Computed values

- YSc2InN4 (I-4m2): PBE0 calculated min. direct gap 2.523 eV
- SbBN₂ (R3m): DFT (r2SCAN) density of states within about 0.2 eV of the Fermi energy 0.218 states/eV per atom, Fermi velocity averaged over the Fermi surface 5.144 10⁵ m/s
- LaAs₂FeO₆ (R3m): DFT-PBEsol net spin moment 0.50 μB per atom
- PdS₂ (Pbca): vdW-DF-C09 (remark: doubtful: it relaxed to a cell whose proportions differ from the given one's by over 8%) V/N 17.4 Å3/atom [expt.: volume = 18.99 Å³/atom (diffraction)]